Simulation summary

Q: What does DFT-PBEsol give for PbCdLi2O4 in I-42m, no. 121?
A: The volume is 13 Å³ per atom.

Task: estimate the DFT (LDA) result for RhIrLa2 in Fm-3m, no. 225.
Answer: density of states within about 0.2 eV of the Fermi level 0.532 states/eV per atom

Task: estimate the WC result for Ga2FeSi in P63/mmc, no. 194 (under biaxial strain of -1.2% in the (0001) plane).
Answer: volume 13 Å³ per atom

Task: estimate the DFT-HSE06 result for TaNiTi2 in P4/mmm.
Answer: density of states within about 0.2 eV of the Fermi level 0.505 states/eV per atom and mean Fermi velocity 3.433 10⁵ m/s

Q: What does PET-MAD-S 1.6 (machine-learned potential) give for Sr4SbBiO in I4mm?
A: The bulk modulus is 37 GPa.

Q: What does MACE-MPA-0+D3(BJ) (machine-learned potential) give for BiSb3P4Te4 in P1, no. 1 (remark: without LO-TO splitting)?
A: The highest zone-center phonon frequency is 336 cm⁻¹.

Q: What does SevenNet-l3i5 (machine-learned potential) give for In6Au2CuPd3 in R-3, no. 148 (remark: without LO-TO splitting)?
A: The highest zone-center phonon frequency is 177 cm⁻¹.

Task: estimate the rev-vdW-DF2 result for WMo3 in Cmmm.
Answer: density of states within about 0.2 eV of the Fermi level 0.611 states/eV per atom and mean Fermi velocity 7.029 10⁵ m/s

Task: estimate the DFT-r2SCAN result for MnLaSi in P4/nmm, no. 129 (remark: doubtful: it relaxed to a cell whose proportions differ from the given one's by over 8%).
Answer: net magnetic moment 1.3 μB per atom
Experimentally, it has a saturation moment per atom of 0.08 μB (PbFCl type).

Task: estimate the r2SCAN+D3(BJ) result for monoclinic Cu2SiS3 (under biaxial strain of +3% in the (001) plane).
Answer: calculated band gap 1.5 eV
As measured, unstrained Cu2SiS3 (Cc) has a band gap of 2.56 eV (powder).

Q: What does DFT-r2SCAN give for KH2SI in Pmma, no. 51?
A: The calculated band gap is 4.5 eV.

Q: What does DFT-r2SCAN give for BeCaBaSb2 in Cmc21, no. 36 (at 1 GPa)?
A: The lattice constant a is 4.532 Å, the lattice constant b is 17.86 Å, the lattice constant c is 7.272 Å, the density is 4.851 g/cm³, the mean distance to the nearest neighbour is 2.895 Å and the shortest distance from Be to its first shell of neighbours is 2.648 Å.

Task: estimate the HISS result for TlIn2H3F6 in C2/m (remark: doubtful: it includes the strain energy of another functional's geometry).
Answer: energy of mixing from TlHF2 and InHF2 in the R-3m structure -0.092 meV/atom

Task: estimate the DFT-r2SCAN result for GaAcF6 in R-3m, no. 166 (at 16 GPa).
Answer: lowest optical phonon at the zone centre (negative if imaginary) -127.9 cm⁻¹

Task: estimate the DFT-r2SCAN result for MoWTaN3 in R3, no. 146.
Answer: density of states within about 0.2 eV of the Fermi level 0.478 states/eV per atom

Task: estimate the DFT-r2SCAN result for Ag3SbO4 in P-43n, no. 218 (+2% [110] uniaxial strain).
Answer: density of states within about 0.4 eV of the Fermi level 0.367 states/eV per atom, energy relative to the unstrained cell 0.289 meV/atom and uniaxial stress, positive in tension 0.422 GPa

Q: What does PET-MAD-S 1.6 (machine-learned potential) give for AlSiP in R3m, no. 160 (under biaxial strain of +1.5% in the (11-20) plane)?
A: The volume is 21 Å³ per atom.

Q: What does DFT-HSE06 give for CdZnMgO3 in P1, no. 1?
A: The calculated band gap is 2.5 eV.

Q: What does DFT-r2SCAN give for Hf2InC MAX phase in P63/mmc?
A: The lattice constant a is 3.314 Å, the lattice constant c is 14.80 Å, the density is 11.42 g/cm³, the mean distance to the nearest neighbour is 2.484 Å, the shortest distance from Hf to its first shell of neighbours is 2.268 Å and the longest distance from Hf to its first shell of neighbours is 2.268 Å.
In the lab, Hf2InC (P63/mmc) shows a = 3.31 Å (powder, X-ray diffraction) and a density of 11.57 g/cm³ (theoretical density from lattice parameters).

Task: estimate the DFT-HSE06 result for In2ZnGeN4 in I-42m, no. 121.
Answer: lowest optical phonon at the zone centre (negative if imaginary) 144.3 cm⁻¹

Task: estimate the DFT-PBEsol result for TaScC2 in R-3m, no. 166.
Answer: resistivity at 300 K 16 μΩ cm

Task: estimate the DFT-HSE06 result for Mn2BaSb2O in P4/mmm, no. 123 (constrained to the BaMn2As2O lattice).
Answer: calculated band gap 0.0 eV

Task: estimate the DFT-HSE06 result for CuMgKS2 in P2/c, no. 13 (at 3 GPa).
Answer: volume 22 Å³ per atom

Q: What does M11 give for SrO3 in Aea2 (+1.5% shear strain between [100] and [010])?
A: The calculated band gap is 10.2 eV.

Task: estimate the r2SCAN+D3(BJ) result for VTi2Si2Ge in Cmmm, no. 65.
Answer: density of states within about 0.2 eV of the Fermi level 0.541 states/eV per atom

Task: estimate the WC result for Pt2BaB2C in I4/mmm, no. 139.
Answer: density of states within about 0.2 eV of the Fermi level 0.163 states/eV per atom

Task: estimate the DFT (LDA) result for GeC2N2S2 in P-1 (on the lattice of SnC2N2S2).
Answer: calculated smallest direct gap 2.020 eV

Q: What does DFT-r2SCAN give for CdHgS2 in C2 (-1.2% biaxial strain in the (010) plane) (remark: doubtful: two programs disagree under PBEsol)?
A: The shortest distance from S to its first shell of neighbours is 2.413 Å.

Q: What does DFT-r2SCAN give for Cu2In2Sb in P-3m1?
A: The volume is 21 Å³ per atom.

Q: What does DFT-HSE06 give for RaMgPH in P3m1 (+0.5% biaxial strain in the (0001) plane)?
A: The lowest optical phonon at the zone centre (negative if imaginary) is 119.1 cm⁻¹.

Q: What does BLYP give for AlYO2S in P4mm, no. 99 (remark: without LO-TO splitting)?
A: The highest zone-center phonon frequency is 583 cm⁻¹.

Task: estimate the optB88-vdW result for thortveitite-type Sc2Si2O7 (under biaxial strain of +1.2% in the (001) plane).
Answer: calculated band gap 4.3 eV